DFT results

At the DFT (r2SCAN) level, monoclinic Pb$_5$SnSe$_6$ (lead tin selenide) (P2/m) (-0.8% (010) biaxial strain) shows a mean atomic volume of 28.9 Å3/atom. At the PBE+U level, monoclinic Ca$_2$FeVO$_6$ (calcium iron vanadium oxide) (C2/m) shows a mean atomic volume of 11.3 Å3/atom. At the PET-MAD-S 1.6 (machine-learned potential) level, orthorhombic Au-Cu-Sn compound AuCuSn$_2$ (Imm2) shows a mean atomic volume of 20.9 Å3/atom. According to MACE-MPA-0 (machine-learned potential), MnCoPtNi (Pmmm) has a mean atomic volume of 12.9 Å3/atom. At the GFN1-xTB (tight binding) level, HfGeSi4N8 (Pm) (+0.75% uniaxial strain along [010]) shows a mean atomic volume of 12.2 Å3/atom. Measurements on CoO (Fm-3m) find a volume of 9.68 Å³/atom (diffraction). According to DFT (PBE), CoO (R-3m) (remark: doubtful: this method may have relaxed the cell to another structure than the given one) has a mean atomic volume of 9.2 Å3/atom. At the DFT (PBE) level, orthorhombic NaBiS$_2$ (sodium bismuth sulfide) (Cmmm) shows a mean atomic volume of 24.3 Å3/atom. When unstrained CuInSe2 (I-42d) is measured, the volume is 24.26 Å³/atom (diffraction). At the SevenNet-0 (machine-learned potential) level, chalcopyrite CuInSe$_2$ (I$\bar{4}$2d) (+0.75% (001) biaxial strain) shows a mean atomic volume of 25.5 Å3/atom. At the PBE+D3 level, trigonal HgPbSe$_2$ (mercury lead selenide) (P3m1) shows a mean atomic volume of 33.9 Å3/atom. At the PET-OMat-S (machine-learned potential) level, rhombohedral PtCrO$_2$ (platinum chromium oxide) (R$\bar{3}$m) (remark: not the ground state) shows a mean atomic volume of 11.7 Å3/atom. At the vdW-DF-cx level, cubic MgCu$_3$O$_4$ (magnesium copper oxide) (P$\bar{4}$3m) (at 16 gigapascals) (remark: doubtful) shows a mean atomic volume of 10.4 Å3/atom. Experiment gives unstrained Ag2S (P21/c) a volume of 17.97 Å³/atom (diffraction). At the DFT (PBEsol) level, Ag2S (Cmcm) (+3% uniaxial strain along [100]) shows a mean atomic volume of 19.1 Å3/atom.